{"formula": "ordered Sn0.2Si0.8C", "sg": "R3m, rhombohedral", "xc": "MACE-MPA-0+D3(BJ) (machine-learned potential)", "lowest zone-center optical phonon frequency (negative if imaginary) [1/cm]": 91.31}
{"formula": "Sc3V3Tl2C2", "sg": "P-4m2, tetragonal", "case": "+0.5% biaxial strain in the (110) plane", "xc": "PET-OMat-S (machine-learned potential)", "ΔE vs. the undeformed cell [meV per atom]": 0.591, "avg. in-plane stress (+ = tension) [GPa]": 1.153}
{"formula": "In2Ga2AlAs5", "sg": "R3m, rhombohedral", "case": "+3% biaxial strain in the (0001) plane, other dimensions held", "xc": "GGA-PBEsol", "average nearest-neighbor distance ⟨dNN⟩ [Å]": 2.535, "minimum first-shell coordination distance d_min of As [Å]": 2.472, "maximum first-shell bond length around arsenic [Å]": 2.663}
{"formula": "LiLaTiO4", "sg": "P4/nmm, tetragonal", "case": "-1.5% biaxial strain in the (001) plane", "xc": "GGA-PBE", "strain component in the direction normal to (001) [%]": 2.432}
{"formula": "ScCu2InO4", "sg": "P2/m, monoclinic", "case": "+1% biaxial strain in the (001) plane", "xc": "revPBE", "atomic volume [A^3/atom]": 14}
{"formula": "InAlO3", "sg": "P6_3/mmc, hexagonal", "xc": "GGA-PBE", "lowest zone-center optical phonon frequency (negative if imaginary) [1/cm]": 90.58, "average electronic part of the relative permittivity": 3.970, "directionally averaged long-wavelength refractive index": 1.992}
{"formula": "Pt10Tl2AsP", "sg": "Pmmm, orthorhombic", "xc": "GGA-PBEsol", "maximum first-shell bond length around platinum [Å]": 2.940}
{"formula": "HgZn2O3", "sg": "P3m1", "xc": "LDA", "remark": "doubtful: it includes the strain energy of another functional's geometry", "formation energy from the elements [eV/atom]": -1.2}
{"formula": "ordered Si0.5Ge0.5", "sg": "P2_1/m, monoclinic", "case": "-1.2% biaxial strain in the (001) plane", "xc": "Tersoff (force field)", "atomic volume [A^3/atom]": 21}
{"formula": "ordered Sn0.5Ge0.5O", "sg": "P4/nmm, tetragonal", "case": "+4.5% biaxial strain in the (001) plane, other dimensions held", "xc": "rev-vdW-DF2", "average nearest-neighbor distance ⟨dNN⟩ [Å]": 2.212, "minimum first-shell coordination distance d_min of O [Å]": 2.159, "maximum first-shell bond length around oxygen [Å]": 2.264}
{"formula": "indium(III) antimonide", "sg": "P4/mmm, tetragonal", "xc": "GGA-PBEsol", "atomic volume [A^3/atom]": 27, "experimental value": "InSb (F-43m): volume = 33.98 Å³/atom (diffraction)"}
{"formula": "TiSSe", "case": "free-standing 2D crystal, on the lattice of ZrSSe", "xc": "r²SCAN", "remark": "doubtful", "CBM depth below vacuum [eV]": 5.4}